## Cu2ZnSiSSe3 (space group Cm), +1.6% biaxial strain in the (001) plane
r²SCAN results
remark: without LO-TO splitting
top optical phonon: 446 cm-1

## BaLu2Se4 (space group Fd-3m)
AM05 results
remark: without LO-TO splitting
top optical phonon: 198 cm-1

## HgZn2In2O6 (space group R3m)
PBEsol results
remark: without LO-TO splitting
top optical phonon: 655 cm-1

## chalcostibite copper antimony disulphide, +1.5% uniaxial strain along [100]
PBEsol results
remark: without LO-TO splitting
top optical phonon: 340 cm-1
measured: CuSbS2 (chalcostibite, Pnma): highest zone-centre phonon 335 cm⁻¹ (film, Raman)

## AuAgCl6 (space group R-3), -1% biaxial strain in the (0001) plane
N12 results
remark: without LO-TO splitting
top optical phonon: 297 cm-1

## tribarium diphosphide (space group P-3m1)
PET-OMAD-S (machine-learned potential) results
remark: without LO-TO splitting
top optical phonon: 199 cm-1

## Ta3Ru (space group P4/mmm)
r²SCAN results
remark: without LO-TO splitting
top optical phonon: 201 cm-1

## NbNi2 (space group Immm), +3.6% biaxial strain in the (001) plane, other dimensions held
r²SCAN results
remark: without LO-TO splitting
top optical phonon: 210 cm-1

## Bi2Sn3As6 (space group R3m)
SevenNet-l3i5 (machine-learned potential) results
remark: without LO-TO splitting
top optical phonon: 166 cm-1

## CuAgSn2N2O2 (space group Pm)
r²SCAN results
remark: without LO-TO splitting
top optical phonon: 779 cm-1

## Li2TeI6 (space group R-3)
PET-OMat-S+D3(BJ) (machine-learned potential) results
remark: without LO-TO splitting
top optical phonon: 244 cm-1

## AuAsCO (space group P2_1/m), on the lattice of AgAsCO
HSE06+D3(BJ) results
remark: without LO-TO splitting
top optical phonon: 2046 cm-1

## TiV2Mn3 (space group P4/mmm)
PBEsol results
remark: without LO-TO splitting
top optical phonon: 363 cm-1

## Hf4RhIn (space group P4/mmm)
PET-MAD-S 1.6 (machine-learned potential) results
remark: without LO-TO splitting
top optical phonon: 157 cm-1

## HgPtCl6 (space group C2/m), +3% uniaxial strain along [001], other dimensions held
r2SCAN+D3(BJ) results
remark: without LO-TO splitting
top optical phonon: 332 cm-1

## CaBi2HfO6 (space group R3), -3.6% biaxial strain in the (0001) plane, other dimensions held
MACE-MPA-0 (machine-learned potential) results
remark: without LO-TO splitting
top optical phonon: 677 cm-1